1. Al2O4Sr [P21]: HSE06 theoretical minimum direct energy gap 6.02 eV, density 3.55 g/cm^3, decomposition energy ΔE_d (compound minus competing phases) -11 meV/atom; vs experiment: band gap = 6.5 eV
2. B3Bi2K3O9 [P21/c]: r²SCANh theoretical minimum direct energy gap 4.40 eV, theoretical electronic band gap E_g with SOC included 4.04 eV, density 4.43 g/cm^3, decomposition energy ΔE_d (compound minus competing phases) 61 meV/atom
3. CdCeO8P2 [I-4m2]: HSE06 theoretical minimum direct energy gap 3.20 eV, theoretical electronic band gap E_g with SOC included 3.00 eV
4. AgMg2InS4 [Pmn21]: HSE06 theoretical minimum direct energy gap 2.90 eV, theoretical electronic band gap E_g with SOC included 2.89 eV, density 3.49 g/cm^3, decomposition energy ΔE_d (compound minus competing phases) 7 meV/atom
5. O3PbTi [R-3]: HSE06+D3 theoretical minimum direct energy gap 3.54 eV, density 6.83 g/cm^3, decomposition energy ΔE_d (compound minus competing phases) 43 meV/atom; vs experiment: O3PbTi (P4mm): density = 7.9 g/cm³ (single crystal)
6. As4CdGa4S [R3m]: HSE06 theoretical minimum direct energy gap 1.24 eV
7. In2S5Sr2 [P-3m1]: HSE06 theoretical minimum direct energy gap 1.39 eV
8. F7SmZr [P21]: HSE06 (remark: 4f levels left out) theoretical minimum direct energy gap 8.46 eV, theoretical electronic band gap E_g with SOC included 8.44 eV
9. AsAu3Se4 [Pmn21]: HSE06 theoretical minimum direct energy gap 0.37 eV, theoretical electronic band gap E_g with SOC included 0.26 eV
10. AlPSZn [Pmn21]: HSE06 theoretical minimum direct energy gap 2.96 eV, density 3.19 g/cm^3, decomposition energy ΔE_d (compound minus competing phases) -2 meV/atom
11. CuGaS4Sn [I-4]: r²SCANh theoretical minimum direct energy gap 2.03 eV, theoretical electronic band gap E_g with SOC included 2.03 eV, density 4.11 g/cm^3, decomposition energy ΔE_d (compound minus competing phases) 30 meV/atom
12. BaPo [Fm-3m]: HSE06 theoretical minimum direct energy gap 2.59 eV